Simulation summary

Crystal & Symmetry & Case & Theory & Result & observed \\
\hline
B2 Hf1 Ni1 & Cmcm & compare: mixture & DFT (LDA) & volume in LDA 9.66 Å³ per atom; formation energy in LDA -0.832 eV per atom & - \\
tricobalt tetraoxide & C2/m & - & r2SCAN+U+rVV10 & bulk modulus 177 GPa & Co3O4 (Fd-3m): bulk modulus 190.5 GPa (polycrystal, 295 K, resonant ultrasound spectroscopy) \\
Bi20Se3 & P-3m1 & - & r2SCAN+D4 & volume 34.6 Å³ per atom & - \\
Al3 Sc2 W1 & P4/mmm & - & DFT (r2SCAN) & formation energy -0.23 eV per atom & - \\